First-principles data

Mn3Si (P63/mmc), spins 120° order by DFT-LDA (remark: doubtful) -> volume 10.4 Å³/atom; vs lab value: Mn3Si (Fm-3m): volume = 11.67 Å³/atom (diffraction)
NaInAs (C2/m, #12) by MACE-MPA-0 (machine-learned potential) -> volume 28.0 Å³/atom
Ni2CoGaO6 (R3, #146), +2% biaxial strain in the (0001) plane by r2SCAN meta-GGA -> volume 9.2 Å³/atom
W2Zr3C5 (R-3m) by DFT (PBEsol) -> volume 11.6 Å³/atom
Pt2In3 (P-3m1, #164) by r2SCAN meta-GGA -> volume 20.2 Å³/atom
Cd4SeTe3 (P3m1, #156) by HSE06 hybrid DFT -> volume 33.8 Å³/atom
CaAsF (Cmcm, #63) by SevenNet-l3i5 (machine-learned potential) (remark: doubtful: it relaxed to a cell whose proportions differ from the given one's by over 8%) -> volume 18.1 Å³/atom
Fe3As2O8 (P-1, #2) by HSE06 hybrid DFT -> volume 12.9 Å³/atom
NaBe2Zn2P3 (R3m), R3m order with 50% unlike pairs by PET-OMat-S+D3(BJ) (machine-learned potential) -> volume 15.9 Å³/atom
PtTa2Te6 (P-1, #2) by rev-vdW-DF2 (remark: doubtful: it relaxed to a cell whose proportions differ from the given one's by over 8%) -> volume 27.1 Å³/atom
Pb4Cd2Se5Te (P-3m1, #164) by rVV10 -> volume 29.2 Å³/atom
Cs2AgIrCl6 (Fm-3m, #225) by SevenNet-l3i5 (machine-learned potential) -> volume 27.8 Å³/atom
CoNiP (P4/nmm, #129) by OFR2 -> volume 10.6 Å³/atom
Bi2InS4I (C2/m, #12), -3% biaxial strain in the (001) plane by PET-MAD-S 1.6 (machine-learned potential) -> volume 26.4 Å³/atom
Zr2TaVGe2 (Immm) by HSEsol+SOC -> volume 17.2 Å³/atom
BeNaAgSiSe4 (I-4, #82), I-4 order with 100% unlike pairs by PET-OMat-S (machine-learned potential) -> volume 23.6 Å³/atom